compound, symmetry, system, method, remark, result, experiment
tetragonal K₂GeClBr₅, "I4mm, tetragonal", -, DFT (PBEsol), doubtful, hole mass (harmonic mean over directions) 0.995 m_e, -
Ca2IrZnO6, R3, -, r2SCAN meta-GGA, -, magnetic moment 0.30 μB/atom, -
monoclinic VSn₂S₃Te₂Se, "Cm, monoclinic", -, rev-vdW-DF2, -, density 5.264 g/cm³; mean distance to the nearest neighbour 2.582 Å; lattice constant a 13.97 Å; lattice constant b 3.541 Å; lattice constant c 9.489 Å; β of the conventional cell 105.0 °, -
rhombohedral MgCoNi₃O₈, "R-3m, rhombohedral", "(11-20) in-plane biaxial strain of +3%, no out-of-plane cell relaxation", DFT (PBEsol), -, computed band gap 0.00 eV, -
BaPtP6, C2/m, -, r2SCAN meta-GGA, -, hole mass (harmonic mean over directions) 0.295 m_e; shear modulus (Hill average) 29.33 GPa; Young's modulus (Hill average) 74.12 GPa; Poisson's ratio (Hill average) 0.264; longitudinal speed of sound in a polycrystal 4.398 km/s, -
tetragonal YFe₂C₂, "I4/mmm, tetragonal", keeping the LaFe₂C₂ lattice, r2SCAN meta-GGA, -, bulk modulus 103 GPa, -
trigonal Ni₂Au₃CuSn₆, "P-31m, trigonal", +1% (0001) biaxial strain, DFT (PBEsol), -, computed band gap 0.00 eV, -
LiNbO3-type zinc metagermanate, "R3c, rhombohedral", -0.8% (11-20) biaxial strain, rigid-ion Morse (force field), -, volume 9.3 Å³/atom, -
C5FeO5, C2/c, -1.2% biaxial strain in the (100) plane, HSE06+D3, doubtful, hole mass (harmonic mean over directions) 6.547 m_e, -
tetragonal cadmium aluminum selenide, "I-4, tetragonal", keeping the CdAl₂S₄ lattice, DFT-LDA, -, computed band gap 2.25 eV, "CdAl2Se4 (I-4): optical gap = 2.95 eV (assuming a direct transition, at room temperature, by optical transmittance and reflectance, on a single crystal)"
monoclinic Rh₅Ni₄, "C2/m, monoclinic", -, PET-OMat-S (machine-learned potential), -, bulk modulus 213 GPa, -
NpCuAsO, P4/nmm, -, HSE06 hybrid DFT, -, computed band gap 0.00 eV, -
hexagonal gadolinia, "P-3m1, trigonal", applied [11-20]–[1-100] shear of +1.8%, r2SCAN meta-GGA, -, largest spin moment on one atom 6.752 μB; energy relative to the unstrained cell 0.743 meV/atom; shear stress 0.938 GPa, -
orthorhombic La₂Fe₄RhB₄, "Fmmm, orthorhombic", -, MACE-MPA-0 (machine-learned potential), -, shear modulus (Hill average) 56.89 GPa; Young's modulus (Hill average) 151.5 GPa; Poisson's ratio (Hill average) 0.332; longitudinal speed of sound in a polycrystal 5.453 km/s; transverse speed of sound in a polycrystal 2.738 km/s; elastic Debye temperature 390.1 K, -
orthorhombic ordered Ta₀.₁₂₅Nb₀.₈₇₅, "Immm, orthorhombic", keeping the TaMo₇ lattice, HISS, -, density of states within about 0.2 eV of the Fermi level 1.050 states/eV per atom, -
trigonal Al₆Se₅S, "P3m1, trigonal", -1.5% (0001) biaxial strain, DD-PBE0, -, computed smallest direct gap 3.354 eV, -
LiAl2, Fm-3m, -, DFT (PBEsol), -, formation energy 0.22 eV/atom, -
rhombohedral YAlB₂O₆, "R-3, rhombohedral", -, r2SCAN meta-GGA, doubtful, hole mass (harmonic mean over directions) 2.515 m_e, -
tetragonal TiRh₅Ni₂, "I4/mmm, tetragonal", -, PET-OMat-S (machine-learned potential), -, lowest optical phonon at the zone centre (negative if imaginary) 114.6 cm⁻¹, -
hexagonal Mn₃Ga, "P6₃/mmc, hexagonal", -, r²SCAN+rVV10, -, computed band gap 0.00 eV, "Mn3Ga (tetragonal DO22, I4/mmm): band gap = 0 eV (a metal, no gap)"
orthorhombic Ti₂NbCo₈Al, "Fmmm, orthorhombic", "(001) in-plane biaxial strain of +2%, no out-of-plane cell relaxation", r2SCAN meta-GGA, -, "density of states within about 0.4 eV of the Fermi level 0.930 states/eV per atom; energy relative to the unstrained cell 14.19 meV/atom; mean in-plane stress, positive in tension 9.230 GPa", -
tetragonal Ru₃Ni₂Cu, "P4mm, tetragonal", -2.25% (001) biaxial strain, WC, -, density of states within about 0.2 eV of the Fermi level 1.221 states/eV per atom, -
Cs3Rb3Bi2, P3m1, -1.6% biaxial strain in the (0001) plane, HSE06 hybrid DFT, -, "computed smallest direct gap 0.498 eV; energy relative to the unstrained cell 1.661 meV/atom; mean in-plane stress, positive in tension -0.388 GPa", -
MgZr3As, Pm-3m, -, SCAN, -, computed band gap 0.00 eV, -
rhombohedral TiAlO₃, "R-3, rhombohedral", -, MACE-MPA-0 (machine-learned potential), -, volume 9.7 Å³/atom, -
tetragonal lanthanum fluorosulfide, "P4/nmm, tetragonal", -, mBJ, -, electron effective mass 0.81 m_e, -
triclinic C₈H₇BrO₂, "P-1, triclinic", -2% (001) biaxial strain, DFT-LDA, -, computed smallest direct gap 2.211 eV, -
LiSb3O4Br2, Amm2, -1% biaxial strain in the (100) plane, HSE06 hybrid DFT, -, longest distance from Br to its first shell of neighbours 4.219 Å; strain normal to the (100) plane 0.213 %, -
monoclinic HfTi₂Si₃, "C2/c, monoclinic", -, DFT (PBEsol), -, density of states within about 0.4 eV of the Fermi level 0.412 states/eV per atom; energy relative to the C2 order -0.423 meV/atom, -
triclinic C₄H₂₀Cl₆Ir₂O₆, "P-1, triclinic", +3% [100] uniaxial strain, optB88-vdW, -, computed band gap 2.12 eV, -
tetragonal BaPd₂Sb₂, "I4/mmm, tetragonal", "+3.6% uniaxial deformation along [100], cell otherwise fixed", r2SCAN meta-GGA, -, "density of states within about 0.2 eV of the Fermi level 0.420 states/eV per atom; energy relative to the unstrained cell 11.89 meV/atom; uniaxial stress, positive in tension 4.135 GPa", -
hexagonal CsY₂TlS₄, "P-6m2, hexagonal", -, r2SCAN meta-GGA, -, computed smallest direct gap 3.046 eV, -